DFT results

| crystal | space group | system | theory | result | observed |
|---|---|---|---|---|---|
| magnesium fluorotitanate (MgTiF$_6$) | P$\bar{3}$1c, no. 163 | +1.5% axial strain in the [0001] direction | HSE06 | calculated direct band gap 7.019 eV; strain energy 0.841 meV per atom; stress along the uniaxial loading direction (positive for tension) 1.623 GPa | - |
| SnZnSi$_2$O$_6$ | R3, no. 146 | with the lattice vectors of SnZnGe$_2$O$_6$ | HSE06 | calculated direct band gap 4.118 eV; median optical transition energy E$_{med}$ 9.614 eV | - |
| SrCu2O2 | I41/amd | - | HSE12 | calculated direct band gap 3.690 eV | band gap 3.2 eV (p-type) |
| TlCu2InCl6 | R-3 | -1.5% uniaxial strain along [11-20] | evGW0@PBEsol | calculated direct band gap 3.282 eV | - |
| Pt$_2$AgS$_4$ | P2/m, no. 10 | - | r2SCANh | calculated direct band gap 1.504 eV | - |
| Na$_2$LiCoH$_6$ | Fm$\bar{3}$m, no. 225 | - | HSE06 | calculated direct band gap 4.604 eV | - |
| Mg$_2$LaTaO$_6$ | R$\bar{3}$, no. 148 | +1% axial strain in the [11$\bar{2}$0] direction | HSE06 | calculated direct band gap 5.876 eV; strain energy 0.831 meV per atom; stress along the uniaxial loading direction (positive for tension) 2.273 GPa | - |
| CaZnAsI | R-3m | +3.6% shear strain between [1-100] and [0001] | LDA | calculated direct band gap 0.870 eV | - |
| B$_5$SbAs$_4$ | R3m, no. 160 | - | evGW0@PBEsol | calculated direct band gap 2.501 eV | - |
| FeSi2 | Cmce | at 4 GPa | PBEsol | calculated direct band gap 0.845 eV | FeSi2 (β, Cmce) at ambient pressure: smallest direct gap 0.87 eV (77 K, optical measurements) |
| In4GaB2P7 | Imm2 | +3% biaxial strain in the (010) plane | mTASK | calculated direct band gap 1.136 eV | - |
| YZnPS | R$\bar{3}$m, no. 166 | - | PBE0 | calculated direct band gap 2.719 eV | - |
| Cd$_3$Be$_5$S$_4$Se$_4$ | P3m1, no. 156 | 16 GPa | sX-LDA | calculated direct band gap 0.933 eV | - |
| GaS | R-3m | - | mBEEF | calculated direct band gap 2.282 eV | GaS (3-layer polytype, R-3m): band gap 2.55 eV (film, room-temperature photoluminescence) |
| rubidium dibromoiodate (RbIBr$_2$) | R$\bar{3}$m, no. 166 | +2.4% axial strain in the [0001] direction | HSE06 | calculated direct band gap 3.181 eV; harmonic mean of the directional hole effective masses 2.186 mₑ; strain energy 0.829 meV per atom; stress along the uniaxial loading direction (positive for tension) 0.213 GPa | - |
| Mg$_3$Cd$_2$ZnSe$_6$ | P3m1, no. 156 | - | M06-SX | calculated direct band gap 2.296 eV | - |
| C$_{34}$H$_{54}$Se$_2$ | P$\bar{1}$, no. 2 | - | HISS | calculated direct band gap 3.751 eV; harmonic mean of the directional hole effective masses 2.982 mₑ | - |
| Ga4TaNb3O16 | C2 | -3.6% uniaxial strain along [001] | HSE06 | calculated direct band gap 4.926 eV; strain energy 13.00 meV per atom; stress along the uniaxial loading direction (positive for tension) -10.73 GPa | - |
| ordered Hf$_{0.5}$Ti$_{0.5}$SnS$_4$ | C2/m, no. 12 | - | HSE12s | calculated direct band gap 1.047 eV | - |
| KAlS$_2$ | C2, no. 5 | - | r2SCAN0 | calculated direct band gap 5.458 eV | - |
| CdCN2 | R-3m | -0.8% biaxial strain in the (0001) plane | vdW-DF3-opt1 | calculated direct band gap 2.316 eV | - |
| ordered MgAl$_{1.5}$Ga$_{0.5}$Te$_4$ | C2, no. 5 | - | HSE06 | calculated direct band gap 2.669 eV | - |
| scheelite-type potassium tetraoxotechnetate(VII) | - | (001)-plane biaxial strain: +0.8% | PBEsol | calculated direct band gap 3.439 eV | - |
| Na$_5$AuAs$_2$ | R$\bar{3}$m, no. 166 | - | GW (G0W0 from HSE06) | calculated direct band gap 1.775 eV | - |
| ordered SrZr$_{0.75}$Ti$_{0.25}$O$_3$ | P4/mmm, no. 123 | 2 GPa | LDA | calculated direct band gap 2.127 eV | - |
| BaLaS$_2$H | P4/nmm, no. 129 | - | HSE06 | calculated direct band gap 1.017 eV | - |
| In4AlP4Sb | Imm2 | at 4 GPa | HSE06 | calculated direct band gap 1.300 eV; median optical transition energy E$_{med}$ 4.870 eV | - |
| zinc silicon diphosphide (ZnSiP$_2$) | Aem2, no. 39 | with the lattice vectors of ZnGeP$_2$ | B1WC | calculated direct band gap 1.129 eV | unstrained ZnSiP2 (I-42d): smallest direct gap 3.03 eV (80 K, thermoreflection) |
| Cs$_2$HgSe$_2$ | C2/m, no. 12 | under biaxial strain of +2.4% in the (001) plane, other dimensions fixed | HSE06 | calculated direct band gap 2.534 eV | unstrained Cs2HgSe2 (Pbam): band gap 2.9 eV (powder, diffuse reflectance) |
| C$_{16}$H$_{11}$N$_3$ | P$\bar{1}$, no. 2 | 2 GPa | HSE06+D3 | calculated direct band gap 2.410 eV; harmonic mean of the directional hole effective masses 1.801 mₑ | - |
| MnInSi | Pnma, no. 62 | - | optB88-vdW | calculated direct band gap 0.391 eV | - |
| Ge3Cl8 | F-43c | at 2 GPa | M05 | calculated direct band gap 5.635 eV | - |